Calculated properties

Task: estimate the SevenNet-0 (machine-learned potential) result for tetragonal NaLaRu2O6 [No. 121].
Answer: volume 12 Å³/atom

Q: What does WC give for zinc-blende GeC?
A: The volume is 12 Å³/atom.

Q: What does SevenNet-l3i5 (machine-learned potential) give for rhombohedral TiNbCSi [No. 160]?
A: The lowest optical phonon at the zone centre (negative if imaginary) is 191.2 cm⁻¹.

Q: What does DFT-PBEsol give for fcc ScH2 ((001) plane strained biaxially by +3%, remaining dimensions unchanged)?
A: The density of states within about 0.2 eV of the Fermi level is 0.249 states/eV per atom, the mean Fermi velocity is 5.405 10⁵ m/s, the energy relative to the unstrained cell is 10.70 meV/atom and the mean in-plane stress, positive in tension is 6.429 GPa.

Task: estimate the DFT-PBE result for Sn2Pb4Se3Te3 [Cm].
Answer: computed band gap 0.5 eV

Q: What does DFT-PBEsol give for tetragonal SbTe4 [No. 124] (remark: doubtful)?
A: The density of states within about 0.2 eV of the Fermi level is 0.351 states/eV per atom.

Q: What does DFT-PBE give for a two-dimensional structure of WSSe (biaxial in-plane strain ε = -0.75%)?
A: The energy relative to the unstrained cell is 1.761 meV/atom and the mean in-plane stress, positive in tension is -1.233 N/m.

Task: estimate the optB88-vdW result for tetragonal YTaO4 [No. 115] (under 6 GPa) (remark: doubtful: the cell isn't fully relaxed).
Answer: volume 11 Å³/atom
As measured, YTaO4 (P2/c) at ambient pressure has a volume of 12.22 Å³/atom (diffraction).

Task: estimate the PET-MAD-S 1.6 (machine-learned potential) result for ZrTa2Nb3N6 [Cm] (+1.5% uniaxial strain along [001]).
Answer: energy relative to the unstrained cell 3.156 meV/atom and uniaxial stress, positive in tension 6.160 GPa

Task: estimate the DFT-PBE result for rhombohedral ScGaAl2O6 [No. 146] (remark: doubtful: it includes the strain energy of another functional's geometry).
Answer: energy of formation -2.8 eV/atom

Q: What does DFT-PBE give for monoclinic Y2GeSiO7 [No. 6] (+2% (001) biaxial strain)?
A: The energy relative to the unstrained cell is 6.119 meV/atom and the mean in-plane stress, positive in tension is 3.581 GPa.

Task: estimate the PBEsol+D3(BJ) result for zinc-blende InAs [No. 216] (+2.4% (111) biaxial strain).
Answer: lowest optical phonon at the zone centre (negative if imaginary) 210.6 cm⁻¹

Task: estimate the DFT-PBEsol result for tetragonal Sn2GeC [No. 115] (-1% (001) biaxial strain) (remark: doubtful).
Answer: density of states within about 0.2 eV of the Fermi level 0.201 states/eV per atom

Q: What does PET-OMat-S (machine-learned potential) give for YInGaP3 [C2/m]?
A: The volume is 21 Å³/atom.

Q: What does DFT-PBEsol give for ZrSi3O8 [C2/m]?
A: The hole mass (harmonic mean over directions) is 1.563 m_e.

Task: estimate the DFT-PBEsol result for cubic MgCaAl4O8 [No. 216].
Answer: lowest optical phonon at the zone centre (negative if imaginary) 236.9 cm⁻¹, mean electronic relative permittivity 3.252, long-wavelength refractive index (mean over directions) 1.803 and birefringence (extraordinary less ordinary index) 0.000